Computed values

Formula  Space group  System  Functional  Remark  Result  experiment
Hf3In5  Cmmm  -  PET-OMAD-S (machine-learned potential)  -  mean atomic volume 21.2 Å3/atom  -
L10 AuCu  P4/mmm, No. 123  -  r²SCAN  doubtful  mean Fermi velocity ⟨vF⟩ 9.868 10⁵ m/s  -
cubic Ba2NiBiO6  Fm-3m, No. 225  Ge-for-Ni substitution (Ge(Ni)), 1 in 4  OFR2  -  DOS near EF (about ±0.4 eV) 0.294 states/eV per atom  -
NbNiAs  -  (100) film, about 9 Å thick  HSE  -  DOS near EF (about ±0.2 eV) 0.427 states/eV per atom  -
tetragonal Nb2MoZn(1 1 0)  P4/mmm, No. 123  11.5 Å film  r2SCAN+SOC  doubtful: it includes the strain energy of another functional's geometry  surface energy σ 2.33 J/m^2  -
Ti4IrRh  P4/mmm  (101) surface, 5.8 Å film  HSE  doubtful: it includes the strain energy of another functional's geometry  surface energy σ 2.59 J/m^2  -
tetragonal Y2CoAl  P4/mmm, No. 123  -  GGA-PBEsol  -  DOS near EF (about ±0.4 eV) 0.609 states/eV per atom; electron spin polarization in an energy window around EF 0.95 %; largest on-site spin moment 0.869 μ_B  -
rhombohedral Co3Ni2  R-3m, No. 166  -  r²SCAN  -  mean atomic volume 10.7 Å3/atom  -
rhombohedral Be17Ta2  R-3m, No. 166  neutral Be vacancy (V(Be)) (10-fold site), 38-atom cell, Ta-rich  rev-vdW-DF2  doubtful: it includes the strain energy of another functional's geometry  formation energy 1.27 eV  -
trigonal ZrTaCSn  P-3m1, No. 164  -  vdW-DF-C09  doubtful: it includes the strain energy of another functional's geometry  formation energy -0.68 eV atom⁻¹  -
Y2Zn2In  P4/mbm  La substituting for Y, 1 in 12  GGA-PBEsol  -  ΔE_sub 0.34 eV  -
rhombohedral RaSnF6  R-3, No. 148  neutral He interstitial (He(i)), 24-atom cell, from the pure elements  PET-MAD-S 1.6 (machine-learned potential)  -  formation energy 0.99 eV  -
tetragonal RuPt6Pd  P4/mmm, No. 123  neutral Pt vacancy (V(Pt)) (next to 2 Pd, 8 Pt and 2 Ru), 32-atom cell, from the pure elements  r²SCAN  -  formation energy 1.07 eV  -
tetragonal ZrNb2Mo  P4/mmm, No. 123  -  HSE03  -  DOS near EF (about ±0.2 eV) 1.014 states/eV per atom; mean Fermi velocity ⟨vF⟩ 4.739 10⁵ m/s  -
RuAl2  Fddd  -  r²SCAN  -  cell parameter a 4.707 angstrom; b-axis length 7.980 angstrom; c-axis length 8.783 angstrom  a = 4.715 Å (on the paper's own axes)
monoclinic ordered Ga0.75Al0.25P0.375As0.625  Pm, No. 6  neutral Al antisite on the P site (Al(P)) (site 1 of 3), 32-atom cell, from the pure elements  PET-OMat-S (machine-learned potential)  -  formation energy 2.47 eV  -
UB2  P6/mmm  neutral O interstitial, 36-atom cell  r²SCAN  -  DOS near EF (about ±0.4 eV) 0.925 states/eV per atom  -
trigonal Sc3Ru2Pt  P-3m1, No. 164  neutral Ru antisite on the Sc site (Ru(Sc)) (next to 4 Pt and 4 Ru), 36-atom cell, from the pure elements  r2SCAN+SOC  -  formation energy 3.08 eV  -
hexagonal BaRh3Ge2  P6/mmm, No. 191  Al-for-Ge substitution (Al(Ge)), 1 in 12  optPBE-vdW  -  DOS near EF (about ±0.4 eV) 0.380 states/eV per atom  -
rhombohedral Y8Si3Te3Se  R-3m, No. 166  -  HSE  -  DOS near EF (about ±0.4 eV) 0.310 states/eV per atom  -
orthorhombic K2SiF2Br2Cl2  Fmmm, No. 69  -  PET-MAD-S 1.6 (machine-learned potential)  -  formation energy -2.19 eV atom⁻¹  -
tetragonal Ti2Sn(0 0 1)  I4/mmm, No. 139  4.5 Å film  PBEsol+DMFT  -  largest local d moment surviving at long times in the paramagnet 0.744 μ_B; instantaneous d-shell moment (maximum over sites) 1.826 μ_B; QP mass enhancement 1.802  -
hexagonal Sr3Ca3As4P2  P-62m, No. 189  Si-for-P substitution (Si(P)), 1 in 6  GGA-PBEsol  doubtful  net spin magnetisation per cell 0.498 μ_B; largest on-site spin moment 0.086 μ_B  -
Sc2Zr2N3  -  (001) film, about 11 Å thick (on the ordered crystal's own axes)  HSE  -  work function φ 3.46 eV  -